formula	symmetry	case	functional	remark	result	experiment
NbAgCoNi3	R3m	-	DFT-r2SCAN	-	formation energy 0.0 eV/atom	-
Sr2Ni3P4	P-4m2	-	LAK	doubtful: it includes the strain energy of another functional's geometry	formation energy -0.7 eV/atom	-
TiAlC2	P4/mmm	-	DFT-PBEsol	-	direction-averaged ρλ 7.790 10⁻¹⁶ Ω m²; (ρλ)_ab 8.268 10⁻¹⁶ Ω m²; ρλ along the c-axis 6.982 10⁻¹⁶ Ω m²; Poisson's ratio (Hill) 0.289; polycrystalline longitudinal elastic wave velocity vl 9.467 km s⁻¹; aggregate shear-wave velocity VS 5.158 km s⁻¹	-
AgAuCaGeTe4	I-4, tetragonal	-	DFT-r2SCAN	-	mass per unit volume 5.663 g/cm³; ⟨dNN⟩ 2.723 Å; a-axis lattice constant 6.435 Å; unit cell dimension c 13.14 Å; ⟨dNN⟩ (Ca site, 4-fold coordination) 3.046 Å	-
CdZn2SeTe2	Imm2, orthorhombic	-	DFT-r2SCAN	without LO-TO splitting	maximum zone-center phonon frequency (no LO-TO splitting) 207 cm-1	-
Cs2HfBr5I	I4mm, tetragonal	ε = +2% along [110], all other strain components zero	AM05	-	calculated energy band gap 2.7 eV	-
zincblende MgO	-	-	AM05	doubtful: it includes the strain energy of another functional's geometry	relative energy E_rel (reference: P63/mmc structure) 81.73 meV/atom	-
sodium potassium titanium sulfide NaK3TiS4	P-43m, cubic	-	DFT-r2SCAN	doubtful	hole effective mass mh* harmonically averaged over directions 5.381 m0	-
AgHg2InSe4	I-42m	-	DFT-PBEsol	-	elastic constant C44 21.27 GPa; Poisson's ratio (Hill) 0.375; polycrystalline longitudinal elastic wave velocity vl 3.218 km s⁻¹; aggregate shear-wave velocity VS 1.439 km s⁻¹; Debye temperature from elastic constants 159.0 K	-
Ba-Cu-Zn compound Ba4CuZn	P4/mmm, tetragonal	same cell size and shape as Ba4AgZn	DFT-PBEsol	-	electronic density of states near the Fermi level (within about 0.2 eV) 1.138 states/eV per atom; unscreened plasma energy averaged over polarisation directions 3.251 eV; ab-plane unscreened plasma frequency 3.484 eV; c-axis unscreened plasma energy 2.724 eV; direction-averaged ρλ 17.69 10⁻¹⁶ Ω m²; (ρλ)_ab 15.01 10⁻¹⁶ Ω m²	-
SrAs2Se2S2	P1, triclinic	-	DFT-r2SCAN	-	mass per unit volume 3.853 g/cm³; ⟨dNN⟩ 2.395 Å; a-axis lattice constant 5.714 Å; b lattice parameter 6.073 Å; unit cell dimension c 6.246 Å; average S nearest-neighbor distance 2.246 Å	-
α-AgGaO2	R-3m	-3% uniaxial strain along [1-100]	PET-OMAD-S+D3(BJ) (machine-learned potential)	-	V/N 11 A^3/atom	unstrained AgGaO2 (Pna21): volume 13.59 Å³/atom (293 K, diffraction)
K2Na2ZrS3Se	Cm	-	DFT-PBEsol	without LO-TO splitting	maximum zone-center phonon frequency (no LO-TO splitting) 379 cm-1	-
Mg-Y-Lu-In compound Mg2Y2LuIn	P-3m1, trigonal	+1.5% isotropic strain within the (0001) plane	DFT-HSE06	-	calculated energy band gap 0.0 eV	-
BaHfAs2	R-3m	-	DFT-PBEsol	-	electronic density of states near the Fermi level (within about 0.2 eV) 0.188 states/eV per atom; average Fermi velocity 5.885 10⁵ m/s	-
zirconium palladium oxide ZrPd2O6	P-31m, trigonal	-	DFT-PBEsol	-	V/N 11 A^3/atom	-
copper indium gallium telluride Cu2InGaTe4	I-42m, tetragonal	-	r²SCAN0	-	calculated smallest direct gap 1.588 eV	Cu2InGaTe4 (alloy, I-42d): band gap 1.27 eV (film, optical absorption)
SnSiTe3	P-31m	-	BEEF-vdW	-	calculated energy band gap 0.0 eV	-
sodium ruthenium fluoride NaRuF6	R-3, rhombohedral	-	DFT-r2SCAN	doubtful	V/N 15 A^3/atom	-
fluorite-type BaBr2	Fm-3m	-	rSCAN	-	calculated smallest direct gap 5.164 eV	-
TaMo2Si2C5	P3m1, trigonal	-	DFT-r2SCAN	-	calculated energy band gap 0.0 eV	-
Ba-La-Al compound BaLa3Al8	P3m1, trigonal	-	DFT-r2SCAN	-	300 K lattice-scattering resistivity in the basal plane 77.29 micro-ohm cm; phonon-limited resistivity along the c axis at 300 K 72.55 micro-ohm cm; electron-phonon coupling constant λ 0.695; conduction-electron mean free path at 300 K 2.889 nm	-
ScInSb2S6	R3m, rhombohedral	-3% isotropic strain within the (0001) plane	rVV10	-	V/N 23 A^3/atom	-
Mg-Rh-Zn compound MgRhZn	I4mm, tetragonal	-	DFT-PBEsol	-	electronic density of states near the Fermi level (within about 0.2 eV) 0.263 states/eV per atom; average Fermi velocity 7.453 10⁵ m/s; VRH shear modulus G 54.39 GPa; E_Hill 137.9 GPa; elastic constant C11 170.6 GPa; elastic constant C12 87.52 GPa	-
Ta2CN	P3m1, trigonal	-3% isotropic strain within the (0001) plane	DFT-HSE06	-	V/N 13 A^3/atom	-
Cs2Rb2BeAsP	R3m, rhombohedral	+0.75% isotropic strain within the (0001) plane	r²SCAN+D3(BJ)-ATM	-	V/N 40 A^3/atom	-
tialite (Al2TiO5)	-	ε = +2.4% along [010], all other strain components zero	r²SCAN+D3(BJ)-ATM	-	calculated smallest direct gap 3.672 eV	-
K2PbGeBr6	R3, rhombohedral	-	DFT-r2SCAN	without LO-TO splitting	maximum zone-center phonon frequency (no LO-TO splitting) 168 cm-1	-
cesium rubidium tin oxide CsRbSn2O3	R-3m, rhombohedral	-1.6% isotropic strain within the (10-10) plane	HISS	-	calculated energy band gap 1.9 eV	-
Ga4AlP3As2	R3m, rhombohedral	-3% isotropic strain within the (10-10) plane	DFT (LDA)	-	calculated energy band gap 0.9 eV	-
K3NaN4Br2	Cm	-	DFT-PBEsol	-	V/N 23 A^3/atom	-
calcium gold aluminum silicide CaAuAlSi2	I-4m2, tetragonal	-	LAK	-	formation energy -0.3 eV/atom	-